How well do first-principles methods describe LiNbO3 (R-3c)?

### Volume
| source | value | notes |
|---|---|---|
| measured | 10.29 Å³/atom | diffraction |
| DFT-LDA | 8.953 Å³/atom | calculated |
| MACE-MPA-0 (machine-learned potential) | 10.19 Å³/atom | calculated |
| DFT (PBEsol) | 9.432 Å³/atom | calculated |

### Lattice constant c
| source | value | notes |
|---|---|---|
| measured | 13.499 Å | diffraction |
| DFT (PBEsol) | 12.13 Å | calculated |

### Lattice constant a
| source | value | notes |
|---|---|---|
| measured | 5.138 Å | diffraction |
| DFT (PBEsol) | 5.19 Å | calculated |